First-principles data

DFT-PBEsol gives B on the N site in Ti4CN (I-4m2, No. 119) (1 in 5) a N(E) within ~0.4 eV of E_F of 0.659 states/eV per atom. DFT-PBE predicts that Ta2WPtSi4 (Pm) has a N(E) within ~0.4 eV of E_F of 0.556 states/eV per atom. DFT-PBEsol gives NbO2 (C2/m, No. 12) a N(E) within ~0.4 eV of E_F of 0.313 states/eV per atom. DFT (LDA) gives NbWTe4 (P-6m2, No. 187) (remark: doubtful: the average over energy may be far from the value at the Fermi level itself, and can even change the other way) a N(E) within ~0.4 eV of E_F of 0.476 states/eV per atom. DFT-PBEsol gives a neutral H interstitial defect in LaPb3 (P4/mmm, No. 123) (under +1% of biaxial strain in the (001) plane, 32-atom cell) a N(E) within ~0.4 eV of E_F of 0.614 states/eV per atom. DFT-PBEsol predicts that Co (Fm-3m) has a N(E) within ~0.4 eV of E_F of 1.146 states/eV per atom, a spin polarization near E_F of -66.49 % and a maximum local spin moment of 1.710 μB. Measurements on Co (cubic close-packed (fcc), nanocrystalline, Fm-3m) find an ordered moment of 1.8 μB (film, 21.6 nm, for Co, 300 K, SQUID magnetometry). DFT-PBEsol gives Ni6InSnBiSb (Pmm2, No. 25) a N(E) within ~0.4 eV of E_F of 0.538 states/eV per atom and a formation energy referenced to the Pmm2 phases of Ni6In2BiSb and Ni6Sn2BiSb of -4.622 meV per atom. DFT-PBEsol gives RuO2 (Pa-3) a N(E) within ~0.4 eV of E_F of 0.492 states/eV per atom. DFT-PBEsol predicts that a neutral Cu-on-Pt antisite in L11 PtCu (R-3m) (32-atom cell) has a N(E) within ~0.4 eV of E_F of 0.501 states/eV per atom. rev-vdW-DF2 gives HfTiS2Se2 (Pm) (remark: doubtful: the average over energy may be far from the value at the Fermi level itself, and can even change the other way) a N(E) within ~0.4 eV of E_F of 0.190 states/eV per atom. DFT-PBEsol predicts that Ti on the Nb site (next to 12 Co and 4 Nb) in ordered Ta0.25Nb0.75Co2 (P-4m2, No. 115) (1 in 6) has a N(E) within ~0.4 eV of E_F of 1.424 states/eV per atom. DFT-r2SCAN gives Si on the P site in Y2PCl3 (P4/mmm, No. 123) (1 in 4) (remark: doubtful) a N(E) within ~0.4 eV of E_F of 0.168 states/eV per atom. r²SCAN+SOC gives neutral antisite Pt on the W sublattice in WPt2 (Immm, No. 71) (27-atom cell) a N(E) within ~0.4 eV of E_F of 0.582 states/eV per atom. DFT-PBE gives Ta2VC3 (P-3m1, No. 164) a N(E) within ~0.4 eV of E_F of 0.424 states/eV per atom. DFT-PBEsol predicts that Pt9Ga2Sn (P-3m1, No. 164) has a N(E) within ~0.4 eV of E_F of 0.476 states/eV per atom and a formation energy referenced to the Pm-3m phases of Pt3Ga and Pt3Sn of -0.430 meV per atom. DFT-PBE predicts that Cu4ZrPd3 (Im-3m, No. 229) has a N(E) within ~0.4 eV of E_F of 0.436 states/eV per atom. LAK predicts that P substituting for B in YRu3B2 (P6/mmm) (25% P) has a N(E) within ~0.4 eV of E_F of 0.514 states/eV per atom. DFT (LDA) gives ZnSiPAs (R3m, No. 160) a N(E) within ~0.4 eV of E_F of 0.086 states/eV per atom. PBE+D3(BJ) predicts that PdS2 (Pbca) has a N(E) within ~0.4 eV of E_F of 0.206 states/eV per atom. DFT (LDA) gives Zn on the Li site in LiAlPI (R3m, No. 160) (25% Zn) a N(E) within ~0.4 eV of E_F of 0.247 states/eV per atom. DFT-r2SCAN gives Mn (Fm-3m, No. 225) (remark: doubtful) a N(E) within ~0.4 eV of E_F of 1.392 states/eV per atom. DFT-r2SCAN predicts that ordered VSSe0.5Te0.5 (P3m1, No. 156) has a N(E) within ~0.4 eV of E_F of 0.340 states/eV per atom, a spin polarization near E_F of -32.84 % and a maximum local spin moment of 0.999 μB. DFT-PBE gives Ni2TlSe2 (I4/mmm, No. 139) a N(E) within ~0.4 eV of E_F of 0.956 states/eV per atom. AM05 gives MnNi2Pd3Ge3 (Amm2, No. 38) a N(E) within ~0.4 eV of E_F of 0.416 states/eV per atom, a spin polarization near E_F of -30.24 %, a maximum local spin moment of 3.524 μB and a formation energy referenced to the P-62m phases of MnPdGe and NiPdGe of 18.97 meV per atom. DFT-r2SCAN predicts that a neutral Si vacancy in LaNi2Si (R-3m, No. 166) (32-atom cell) has a N(E) within ~0.4 eV of E_F of 0.698 states/eV per atom. DFT-PBEsol predicts that neutral antisite Cd on the Os sublattice (next to 5 Cd, 4 Os and 4 Si) in Os4Cd3Si3 (C2/m, No. 12) (30-atom cell) has a N(E) within ~0.4 eV of E_F of 0.517 states/eV per atom. DFT-r2SCAN gives Ga on the Cd site in Zn2CdSb2P4 (P-42m, No. 111) (1 in 4) a N(E) within ~0.4 eV of E_F of 0.222 states/eV per atom. DFT-r2SCAN gives neutral antisite Mo on the Hf sublattice in C15 HfMo2 (24-atom cell) a N(E) within ~0.4 eV of E_F of 0.587 states/eV per atom. rSCAN gives Heusler TiFe2Sn a N(E) within ~0.4 eV of E_F of 0.149 states/eV per atom. DFT (LDA) gives a neutral Au-on-Li antisite (next to 4 Ga and 4 Li) in Li2AuGa (F-43m) (32-atom cell) a N(E) within ~0.4 eV of E_F of 0.291 states/eV per atom. DFT-PBEsol gives a neutral H interstitial defect in TiNbAl6 (C2/m, No. 12) (24-atom cell) a N(E) within ~0.4 eV of E_F of 0.261 states/eV per atom. DFT-PBE predicts that theta-CuGa2 (P4/mmm, No. 123) has a N(E) within ~0.4 eV of E_F of 0.285 states/eV per atom.